Q: What does r²SCAN give for BaPd in Pm-3m?
A: The volume per atom is 29.0 A^3/atom.

Task: estimate the r²SCAN result for BiKO₅S (101̄) in No. 2.
Answer: ionization energy 6.48 eV

Q: What does r²SCAN give for CsHfNO in No. 24?
A: The volume per atom is 22.0 A^3/atom.

Q: What does r²SCAN give for KLi5Nb6O12 in P63/mmc?
A: The net magnetization is 0.00 Bohr magnetons per atom.

In experiments on Sr2Sb2O7 (Imma), the band gap is 3.86 eV (powder, UV-vis diffuse reflectance).
Task: estimate the r²SCAN result for Sr2Sb2O7 in Fd-3m.
Answer: calculated bandgap 0.00 eV

Q: What does r2SCAN+rVV10 give for Na4Al3Ge20 in Pm-3n?
A: The theoretical density is 4.45 g/cc, the energy relative to competing phases is 20 meV per atom, the cohesive energy per atom is 3.67 eV per atom and the N(EF) is 0.19 per eV per atom.

Q: What does r²SCAN give for Ba₄Cu₃O₈ (010) in No. 63?
A: The surface energy is 0.38 J m⁻².

Task: estimate the r²SCAN result for PdCr2O6 in P42/mnm.
Answer: bulk modulus K 253 GPa

Task: estimate the r²SCAN result for CuNbO3 in P-1.
Answer: net magnetization 0.00 Bohr magnetons per atom

Q: What does HSE06 give for GaITe in No. 62?
A: The calculated bandgap is 2.33 eV.

Task: estimate the r2SCAN+rVV10 result for As₂CuSb (101) in No. 122.
Answer: surface energy 0.61 J m⁻²

Task: estimate the r²SCAN result for the (010) surface of CsTaTeO6 in Imma.
Answer: surface energy 1.27 J m⁻²

Measurements on O2Sr (I4/mmm) find a density of 4.78 g/cm³ (tetragonal, 298 K).
Task: estimate the MS2 result for O₂Sr in No. 139.
Answer: theoretical density 4.74 g/cc

Task: estimate the r²SCAN result for KNi₂P₄ in No. 139.
Answer: net magnetization 0.00 Bohr magnetons per atom

Task: estimate the r²SCAN result for ordered Hf₀.₈Ti₀.₂N (310) in No. 87.
Answer: E_vac − EF 2.17 eV

Task: estimate the DD-r2SCANH with spin-orbit coupling result for O₆SiTeZn in No. 102.
Answer: Eg^dir − Eg (DD-r2SCANH) 0.00 eV